Calculated properties

formula, symmetry, case, theory, computed band gap [eV], experimental value
In3Ti4Hf2, No. 12, -, MS-B86bl, 0.0, -
TaRhNi4, F-43m, -, HSE06, 0.0, -
InCuAu, No. 139, -, HSE06, 0.0, -
PtNi2Cu3, Cm, "(010) surface, 5.2 Å film", HSE06, 0.0, -
Al3CuAg, No. 164, "(10-10) facet, film 11.0 angstroms in thickness", HSE06, 0.0, -
InAl3P3Sb, R3m, "(11-20) surface, 8.1 Å film", HSEsol, 1.6, -
BiYO4, No. 13, "(001) facet, film 5.4 angstroms in thickness", HSE06, 3.2, -
CaNi2, P63/mmc, -, HSE03, 0.0, "CaNi2 (Fd-3m): band gap = 0 eV (a metal, no gap)"
iridium(III) fluoride (IrF3), No. 167, "(11-20) facet, film 12.4 angstroms in thickness", HISS+SOC, 3.3, -
lanthanum yttriate (LaYO3), No. 187, -, PBE0, 3.9, -
bismuth selenide bromide (BiSeBr), No. 186, "two-dimensional (2D) nanosheet, 3-layer stack", LDA (VWN), 0.9, bulk BiSeBr (Pnma): band gap = 1.5 eV (experimental value quoted from Springer Materials)
PdNi3, P4/mmm, -, BLYP+SOC, 0.0, -
CaIrSn, P4/nmm, "(100) surface, 4.4 Å film", WC, 0.0, -
CdF2, P42/mnm, -, HSEsol+SOC, 4.8, CdF2 (Fm-3m): band gap = 8.0 eV (approximate value)
AlSr2O4, No. 139, "(100) facet, film 9.4 angstroms in thickness", HSE06, 0.0, -
Zr4PbSr3Se12, No. 6, -, HSE06, 1.1, -
CuNiCo, No. 129, "(100) facet, film 3.7 angstroms in thickness", r2SCAN, 0.0, -
Mg2STe, R3m, "(11-20) surface, 12.8 Å film", mTASK, 4.5, -
TaHfScO6, No. 102, -, HSE06, 5.1, -
Ta4CoSi, I422, "(100) surface, 12.2 Å film", HSE06, 0.0, -
NaCsTe, No. 129, "(100) facet, film 13.1 angstroms in thickness", PBEsol, 1.8, -
GaCrS3, No. 36, -, optB88-vdW, 1.0, -
Ni5Mg, -, "(010) thin film, ca. 11 Å thick, outermost nickel exchanged for gold", LDA, 0.0, -
NbTlOBr4, No. 5, "two-dimensional (2D) nanosheet, 2-layer stack", optB88-vdW, 1.1, -